DFT results

Task: estimate the r2SCAN result for CSiZr₃ in No. 63.
Answer: electrons per atom (filled shells, Zr 4d) 3.0, band centre from the Fermi level (filled shells, Zr 4d) -2.03 eV, electrons per atom (filled shells, Si 3p) 3.1, band centre from the Fermi level (filled shells, Si 3p) -2.52 eV, electrons per atom (filled shells, C 2p) 3.3 and band centre from the Fermi level (filled shells, C 2p) -2.94 eV

Q: What does r2SCAN give for YMoN3 in Pmc21?
A: The electron density of states mass is 1.6 m_e, the effective density of conduction states at 300 K is 5.2e+19 per cm³, the distance to the next conduction band is 0.76 eV, the hole mass is 1.2 m_e, the hole density of states mass is 1.3 m_e and the effective density of valence states at 300 K is 3.7e+19 per cm³.

Task: estimate the r2SCAN result for CoLaSi₂ in No. 166.
Answer: mean Bader charge (La) 1.38 e, mean Bader charge (Co) -0.81 e and mean Bader charge (Si) -0.29 e

Task: estimate the r²SCAN+U result for FeLi₂O₈Rh₃ in No. 166.
Answer: interband ε2 (3 eV) 2.5 and interband ε2 (5 eV) 4.3

Task: estimate the r²SCAN+rVV10 result for AuBaLaTe₃ in No. 62.
Answer: electron mass (along b) 0.43 m_e, electron mass (along a) 1.1 m_e and electron mass (along c) 1.5 m_e

Q: What does r2SCAN give for CuZn₆Zr₂ in No. 164?
A: The mean Bader basin volume (Zr) is 16.0 Å³, the mean Bader basin volume (Cu) is 14.5 Å³ and the mean Bader basin volume (Zn) is 15.7 Å³.

Q: What does r2SCAN give for Pd8In2Se in P4/mmm?
A: The states at the Fermi level is 0.29 per eV per atom.

Measurements on Ag (Fm-3m) find a plasma energy of 9.2 eV (Drude fit with constant interband permittivity).
Task: estimate the r2SCAN result for Ag (metallic silver) in No. 225.
Answer: unscreened plasma energy of free electrons 9.33 eV, lowest plasmon 3.25 eV, interband onset 3.31 eV, width of clear window above plasmon 0.05 eV, plasmonic quality −ε1/ε2 at 633 nm 15 and sunlight absorbed by an opaque piece 6 %

Q: What does r²SCAN+rVV10 give for C₂₀H₂₀AgF₆N₄P in No. 82?
A: The nearest neighbours (C–H) is 1.08 Å, the nearest neighbours (C–N) is 1.34 Å, the nearest neighbours (P–F) is 1.61 Å and the nearest neighbours (Ag–N) is 2.31 Å.

When C4H9N7 (P21/m) is measured, the volume is 9.42 Å³/atom (273 K, diffraction).
Task: estimate the r²SCAN+rVV10 result for C₄H₉N₇ in No. 11.
Answer: volume 8.7 Å³/atom

Task: estimate the r²SCAN+U+rVV10 result for Ni(UO₂)₂(PO₄)₂·12H₂O in No. 2.
Answer: energy of formation -1.64 eV/atom

Q: What does HSE06 give for Ag2GeSeS2 in Cmc21?
A: The theoretical least direct gap is 1.46 eV and the theoretical band gap with spin-orbit coupling is 1.44 eV.